PBEsol predicts that Mg2Cd2ZnTe5 [R3m] (remark: without LO-TO splitting) has a highest-frequency Γ mode without LO–TO splitting of 277 1/cm.
Hartree-Fock predicts that InCs3Cl6 [R-3] has a bulk modulus B of 12 GPa.
r2SCAN gives Ru2Nb2V3Ta [Fmmm] a density of 10.01 g/cm3, a mean NN distance of 2.671 Å, an a-axis lattice constant of 6.198 Å, a b lattice parameter of 8.703 Å, a lattice constant c of 8.880 Å and an average distance between Ta and its 8 nearest neighbours of 2.689 Å.
HISS predicts that CsRbGeCl4 [I4mm] has a CBM effective mass of 0.29 m_0.
PBEsol gives RbLiF2 [Cmcm] (remark: without LO-TO splitting) a highest-frequency Γ mode without LO–TO splitting of 501 1/cm.
HSE06 predicts that NbTaTi2Ge2 [P-4m2] has a min. optical phonon freq. at Γ (imag. as negative) of 110.5 1/cm.
r2SCAN+D3(BJ) gives magnesium telluride (MgTe) [R-3m] (uniaxial [11-20] strain of -2%) a volume per atom of 32.6 Å³ per atom. Experiment gives unstrained MgTe (P63mc) a volume of 33.00 Å³/atom (diffraction).
B1WC gives SrC2 [P42/mnm] a calculated direct band gap of 3.660 eV.
evGW0@PBEsol predicts that PdSrH4 [Immm] has a calculated direct band gap of 3.252 eV.
r2SCAN predicts that CuAl2W [P4/mmm] (remark: doubtful) has a Fermi-surface average of vF of 6.300 10⁵ m/s.
HISS+SOC predicts that TiHfGe4 [Amm2] ((001) in-plane biaxial strain of -1.2%) has a density of electronic states g(E) within roughly 0.2 eV on either side of the Fermi level of 0.209 states/eV per atom, an energy difference ΔE with respect to the unstrained lattice of 4.463 meV atom⁻¹ and a mean in-plane normal stress in the tension-positive convention of -3.650 GPa.
PET-MAD-S 1.6 (machine-learned potential) predicts that AlGaBAs3 [C2221] has a VRH shear modulus G of 60.07 GPa, an isotropic Young's modulus in the Voigt–Reuss–Hill (VRH) scheme of 145.2 GPa, a Poisson's ratio (Hill) of 0.208, a Vickers hardness (empirical model) of 9.070 GPa, a polycrystalline longitudinal sound velocity of 5.855 km s⁻¹ and a transverse sound velocity vt of the polycrystalline aggregate of 3.553 km s⁻¹.